Simulation summary

compound & space group & case & method & remark & result & experiment \\
\hline
BaMn2NAs & I4mm, #107 & - & SevenNet-0 (machine-learned potential) & - & elastic stiffness constant C44 13.03 GPa; isotropic Poisson ratio (VRH) 0.350; polycrystalline longitudinal sound velocity 4.146 km/s; transverse elastic wave velocity in the polycrystal 1.993 km/s; Debye characteristic temperature from elastic data 259.1 K & - \\
Zr3Se5Te & P3m1, #156 & - & r2SCAN+D3(BJ) & - & mean density of states in a window of roughly ±0.2 eV centred on EF 0.148 states/eV per atom & - \\
SrCa2I6 & P-6, #174 & - & r2SCAN meta-GGA & - & effective mass of electrons 0.52 mₑ & - \\
CaZn2As2 & P-3m1, #164 & - & PET-MAD-S 1.6 (machine-learned potential) & - & volume 20.8 Å³/atom & volume 21.03 Å³/atom (diffraction) \\
Ta2Nb2Au & C2/m, #12 & - & vdW-DF3-opt2 & - & mean density of states in a window of roughly ±0.4 eV centred on EF 0.930 states/eV per atom; excess enthalpy over a mechanical mixture of I4/m Ta4Au and I4/m Nb4Au -2.259 meV atom⁻¹ & - \\
LiK2BiI6 & R3, #146 & - & DFT (PBEsol) & doubtful & hole effective mass (harmonic mean over directions) 1.137 mₑ & - \\
Cs8AsPI2 & C2/m & - & PET-OMat-S (machine-learned potential) & - & volume 60.3 Å³/atom & - \\
SrBi2S4 & R-3m, #166 & - & rVV10 & - & elastic stiffness constant C13 25.58 GPa; elastic stiffness constant C33 47.99 GPa; elastic stiffness constant C44 24.29 GPa; isotropic Poisson ratio (VRH) 0.258 & - \\
Ti3Mo2 & R-3m & +1% biaxial strain in the (0001) plane & EAM (force field) & without LO-TO splitting & highest-frequency Γ mode without LO–TO splitting 305 1/cm & - \\
Mn3Pb & Pm-3m & - & DFT (PBEsol) & not the ground state & bulk modulus 113 GPa & - \\
ordered In0.6Al0.4As & R3m, #160 & - & r2SCAN meta-GGA & - & min. optical phonon freq. at Γ (imag. as negative) 35.35 1/cm; isotropic average of the lattice thermal conductivity tensor at 300 K 17.63 W/(m K); phonon thermal conductivity κph in the plane normal to c at 300 K 21.11 W/(m K); direction-averaged lattice contribution to the thermal conductivity at 300 K with every element isotopically pure 17.65 W/(m K) & - \\
Ag4Zn2SnGeS8 & P1 & - & HSE06 hybrid DFT & - & theoretical density 4.637 g cm⁻³; average nearest-neighbour interatomic distance 2.366 Å; lattice parameter a 6.562 Å; b-axis length 6.787 Å; lattice parameter c 8.121 Å; average distance d_avg from Sn to the 4 nearest atoms 2.402 Å & - \\
BaS2 & Immm & +1.2% biaxial strain in the (010) plane & GAM & - & E_strain 1.351 meV atom⁻¹; mean biaxial stress (tension positive) 0.603 GPa & - \\
NaCaBi & F-43m, #216 & - & PET-OMat-S+D3(BJ) (machine-learned potential) & - & polycrystalline longitudinal sound velocity 3.150 km/s; transverse elastic wave velocity in the polycrystal 1.787 km/s; Debye characteristic temperature from elastic data 182.9 K & - \\
Al3P2As & P3m1 & +1.5% uniaxial strain along [1-100], other dimensions held & r2SCAN meta-GGA & - & calculated bandgap 1.67 eV & - \\
P2Se & P2_1/m, #11 & +1.5% biaxial strain in the (001) plane, other dimensions held & DFT-LDA & doubtful: the gap is so narrow that the bands may be crossed or inverted & calculated lowest direct bandgap 0.171 eV & - \\
LaNi2P2 & I4/mmm & +1% biaxial strain in the (001) plane & DFT-LDA & - & calculated bandgap 0.00 eV & unstrained LaNi2P2 (I4/mmm): band gap 0 eV (a metal, no gap) \\
Sn2TiSe4S2 & C2/m & - & rVV10 & - & volume 24.6 Å³/atom & - \\
Hf2InC & R3m, #160 & - & r2SCAN+rVV10 & - & volume 17.4 Å³/atom & - \\
La4Pt4Bi3Sb & Imm2, #44 & - & DFT (PBEsol) & without LO-TO splitting & highest-frequency Γ mode without LO–TO splitting 194 1/cm & - \\
NbPt2 & Immm & - & DFT (PBEsol) & - & bulk modulus 275 GPa & - \\
KHf2N3 & P-3m1 & - & mBEEF & - & E_form -1.56 eV per atom & - \\
L10 TaIr & - & - & RPA@r2SCAN & - & E_form -0.63 eV per atom & - \\
W2MnRu & Fm-3m, #225 & - & revTPSS & - & E_form 0.26 eV per atom & - \\